Computed values

Q: What does DFT-HSE06 give for triclinic SbCl2F in #2?
A: The calculated band gap is 4.53 eV.

Task: estimate the DFT-HSE06 result for orthorhombic Na2BeTe2 in #72.
Answer: calculated band gap 2.98 eV

When BaSe3 (P-421m) is measured, the band gap is 1.6 eV (powder, optical absorption edge).
Task: estimate the DD-r²SCANH with spin-orbit coupling result for tetragonal BaSe3 in #113.
Answer: calculated band gap 2.07 eV

Experimentally, CrSBr (Pmmn) has an optical gap of 1.34 eV (295 K, exciton resonance from polarised reflectance).
Q: What does DFT-HSE06 give for tetragonal CrSBr in #131?
A: The calculated band gap is 1.35 eV.

Q: What does r²SCAN+rVV10 give for monoclinic RbTlMg3Te4 in #3?
A: The calculated band gap is 2.09 eV.

Experiment gives BiOBr (P4/nmm) a band gap of 2.92 eV (experimental value quoted from Springer Materials).
Task: estimate the DFT-r2SCAN result for tetragonal BiOBr.
Answer: calculated band gap 2.64 eV

Q: What does DFT-r2SCAN give for tetragonal TiMo2 in #139?
A: The calculated band gap is 0.00 eV.

Task: estimate the DFT-HSE06 result for monoclinic Ca6Ti5GeO18 in #14.
Answer: calculated band gap 4.14 eV

Q: What does DFT-HSE06 give for triclinic Mg5ScAl7Si5N18 in #1?
A: The calculated band gap is 5.01 eV.

Q: What does DFT-HSE06 give for Cs3KHBr5 in P-62m?
A: The calculated band gap is 5.67 eV.

Task: estimate the DFT-r2SCAN result for orthorhombic RbTaO2(OH)2 in #31.
Answer: calculated band gap 3.84 eV

Q: What does GW (G0W0 from r²SCAN) give for tetragonal Ca(SCN)2 in #113 (start: r²SCAN)?
A: The calculated band gap is 5.82 eV.

Measurements on HgCl2 (Pnma) find an optical gap of 4.45 eV (300 K, optical absorption edge).
Q: What does DFT-HSE06 give for orthorhombic HgCl2 in #62?
A: The calculated band gap is 4.17 eV.

Q: What does GW (G0W0 from r²SCAN) give for trigonal Li3Lu(BO3)2 in #147?
A: The calculated band gap is 7.81 eV.

Q: What does DFT-PBEsol give for tetragonal YbNiGeH in #129?
A: The calculated band gap is 0.00 eV.

Q: What does DFT-HSE06 give for trigonal Li2GeI4 in #164?
A: The calculated band gap is 2.64 eV.

Task: estimate the rev-vdW-DF2 result for tetragonal KZn2As2 in #139.
Answer: calculated band gap 0.00 eV

Task: estimate the DFT-HSE06 result for ThMg2Ge2 in P-3m1.
Answer: calculated band gap 0.12 eV

Q: What does DFT-HSE06 give for HgSnS3 in C2221?
A: The calculated band gap is 2.03 eV.

Q: What does DFT-HSE06 give for hexagonal ZnMoN2 in #194?
A: The calculated band gap is 1.19 eV.

Task: estimate the HSE06 with spin-orbit coupling result for orthorhombic Li2AuAlP2 in #72.
Answer: calculated band gap 1.19 eV

Task: estimate the DFT-HSE06 result for rhombohedral MgH2 in #146.
Answer: calculated band gap 5.00 eV

Q: What does DFT-HSE06 give for tetragonal ordered AlSb0.4As0.6 in #119?
A: The calculated band gap is 1.59 eV.

Measurements on NiP2 (C2/c) find an optical gap of 0.73 eV (300 K, direct).
Task: estimate the DFT-HSE06 result for monoclinic NiP2.
Answer: calculated band gap 1.21 eV

Task: estimate the DFT-PBEsol result for tetragonal LiNiAl5 in #123.
Answer: calculated band gap 0.00 eV

When BaTeO3 (P21/m) is measured, the optical gap is 3.8 eV (from a Tauc plot for direct transitions, at an unstated temperature, by diffuse reflectance, on a powder).
Task: estimate the G0W0 with spin-orbit coupling result for rhombohedral BaTeO3 in #160.
Answer: calculated band gap 2.72 eV

Q: What does DD-r²SCANH with spin-orbit coupling give for tetragonal RbBr2 in #139?
A: The calculated band gap is 3.35 eV.

Q: What does HSE06 with spin-orbit coupling give for trigonal CdSn4Te5 in #156?
A: The calculated band gap is 0.66 eV.

Task: estimate the r²SCAN+D4 result for orthorhombic LuCuS2 in #62.
Answer: calculated band gap 1.91 eV

Q: What does DFT-PBEsol give for orthorhombic SrCd4Al in #65?
A: The calculated band gap is 0.00 eV.

In the lab, AgNbO3 (Pbcm) shows an optical gap of 2.8 eV (roughly, at an unstated temperature, by optical absorption, on a polycrystal).
Q: What does vdW-DF-cx give for tetragonal AgNbO3 in #99?
A: The calculated band gap is 1.46 eV.

Q: What does G0W0 with spin-orbit coupling give for monoclinic K2SnGeH6 in #11?
A: The calculated band gap is 3.81 eV.